* germanium dioxide (Ama2): DD-RSH-CAM calculated E<sub>g</sub> (direct) 8.479 eV, median of the energy distribution of optical transitions 15.63 eV [measured: GeO2 (rutile, P42/mnm): band gap 4.6 eV (single crystal, spectroscopic ellipsometry)]
* ZnSnCl<sub>6</sub> (R-3): rMS-RPBEl calculated E<sub>g</sub> (direct) 2.084 eV
* Ba<sub>2</sub>ZrSTe<sub>2</sub>Se (Immm): HSE06 calculated E<sub>g</sub> (direct) 0.660 eV
* C<sub>13</sub>H<sub>10</sub>N<sub>4</sub>S<sub>5</sub> (C2): RS-DDH calculated E<sub>g</sub> (direct) 1.740 eV
* ordered Ge<sub>1.5</sub>Si<sub>1.5</sub>N<sub>4</sub> (R3), -0.75% biaxial strain in the (0001) plane: GW (G₀W₀@r2SCAN) calculated E<sub>g</sub> (direct) 5.250 eV
* C3H12AlN (R3m): HSE06+D3(BJ) calculated E<sub>g</sub> (direct) 6.832 eV
* Rb3NaAu2Sb2 (Pm), on the lattice of K3NaAu2Sb2: HSE06 calculated E<sub>g</sub> (direct) 1.450 eV
* stannite Cu2ZnSiTe4 (I-42m), +1.6% biaxial strain in the (001) plane: PBEsol+U calculated E<sub>g</sub> (direct) 0.417 eV [measured: unstrained Cu2ZnSiTe4 (tetragonal, I-42m): band gap 1.47 eV]